GGA-PBEsol gives a two-dimensional crystal of ordered PbS0.5Se0.5 (uniaxial strain of +2% in the sheet plane, transverse to the shortest primitive vector) (remark: doubtful) an ionization potential of 4.28 eV.
GGA-PBE gives NaCuTe (space group P4/nmm) a hole effective mass mh* harmonically averaged over directions of 0.242 m₀.
PET-MAD-S 1.6 (machine-learned potential) gives A15 Nb3Pb a V/N of 19.3 Å³/atom. Experimentally, it has a volume of 18.30 Å³/atom (diffraction).
WC predicts that ordered Hf0.5Zr0.5O2 (space group P2_1/m) (-1.5% isotropic strain within the (010) plane) (remark: doubtful: the differences between the cells may be largely numerical noise or rounding) has an electron band mass of 0.81 m₀.